{"formula": "B6 N1 P5", "sg": "P31m, no. 157", "xc": "MACE-MPA-0+D3(BJ) (machine-learned potential)", "volume [Å^3/atom]": 10.8}
{"formula": "Au1 Pd4 Sc1 Zn2", "sg": "R-3m, no. 166", "xc": "SevenNet-l3i5 (machine-learned potential)", "volume [Å^3/atom]": 15.9}
{"formula": "Al1 Ga1 In1 P3", "sg": "Cm, no. 8", "xc": "DFT-PBEsol", "bulk elastic modulus [GPa]": 79}
{"formula": "WO3", "sg": "Pm-3m", "case": "-0.75% biaxial strain in the (110) plane", "xc": "DFT-PBE", "volume [Å^3/atom]": 14.0, "expt.": "unstrained WO3 (P21/c): volume 13.22 Å³/atom (diffraction)"}